HSE06@PBE predicts that ordered Sn₀.₂₅Ge₀.₇₅Se [Pm, No. 6] has a computed electronic band gap of 1.07 eV.

HSE06 hybrid DFT gives ordered LiTa₀.₅Nb₀.₅O₃ [P4/m, No. 83] a computed electronic band gap of 3.36 eV.

vdW-DF2 gives SrZrO₃ [Cm, No. 8] a computed electronic band gap of 3.42 eV.

MS2 gives delta-AuSn [P6₃/mmc, No. 194] (-1% uniaxial strain parallel to [11̄00]) a computed electronic band gap of 0.00 eV. Experimentally, unstrained AuSn (B8_1, P63/mmc) has a band gap of 0 eV (a metal, no gap).

RPBE predicts that Re₂Zn [I4/mmm, No. 139] (cell parameters taken from Re₂Al) has a computed electronic band gap of 0.00 eV.

DFT (PBE) predicts that Ta₃WC₂ [P3̄m1, No. 164] (ordered, space group P3̄m1, 12% unlike pairs) has a computed electronic band gap of 0.00 eV.

DFT (PBEsol) predicts that Au [Fm-3m] (+0.8% biaxial strain in the (001) plane) has a computed electronic band gap of 0.00 eV. Experiment gives unstrained Au (Fm-3m) a band gap of 0 eV (a metal, no gap).

HSEsol gives Y₂ScAsN₄ [Pmm2, No. 25] a computed electronic band gap of 0.61 eV.

GW (G0W0@PBE) predicts that LaAlH₆ [R3̄m, No. 166] (+0.5% (0001) biaxial strain) has a computed electronic band gap of 3.74 eV.

DFT (PBEsol) predicts that Zr₄AgCu [C2/m, No. 12] (+1.5% uniaxial strain parallel to [010]) has a computed electronic band gap of 0.00 eV.

DFT-LDA predicts that ScAl6C2Te2 [Pm] has a computed electronic band gap of 0.00 eV.

HSE06@PBE gives MgZn3O4 [P3m1] a computed electronic band gap of 2.82 eV. When MgZn3O4 (alloy, P63mc) is measured, the band gap is 3.83 eV (film, optical absorption).

HSE06@PBE predicts that cristobalite-type BPO4 [I-4] (+0.8% biaxial strain in the (001) plane) has a computed electronic band gap of 9.38 eV.

r2SCAN meta-GGA predicts that Ba2HfTe4 [I4/mmm] (remark: doubtful: so small a gap may close between the k-points) has a computed electronic band gap of 0.09 eV.

GW (G0W0@PBE) predicts that Ge3SiO8 [P2/m] has a computed electronic band gap of 4.33 eV.

DFT (PBEsol) predicts that Nb₂O₅ [I4/mmm, No. 139] has a computed electronic band gap of 1.00 eV. In the lab, Nb2O5 (amorphous) shows a band gap of 3.4 eV.

RPBE gives BaMo₂As₂ [I4/mmm, No. 139] a computed electronic band gap of 0.00 eV.

rev-vdW-DF2 gives AlBNP [P3m1, No. 156] (cell parameters taken from GaBNP) a computed electronic band gap of 0.00 eV.

GW (G0W0@PBEsol) gives ScInAlN₃ [P3m1, No. 156] (cell parameters taken from ScInGaN₃) a computed electronic band gap of 2.88 eV.

HSE06@PBE gives SnHfO₄ [Cmmm, No. 65] (cell parameters taken from SnGeO₄) a computed electronic band gap of 5.20 eV.

HSE06@PBE gives ordered In₁.₅Ga₀.₅O₃ [R3, No. 146] (-3% biaxial strain in (0001), no Poisson relaxation) a computed electronic band gap of 3.40 eV.

HSE06@PBE predicts that Ba₂AgSb [Fm3̄m, No. 225] (-1% (110) biaxial strain) has a computed electronic band gap of 0.48 eV.

r2SCAN meta-GGA gives Ge3C [P3m1] (-0.8% biaxial strain in the (0001) plane) a computed electronic band gap of 0.00 eV.

AM05 gives Zn3Cd [I4/mmm] a computed electronic band gap of 0.00 eV.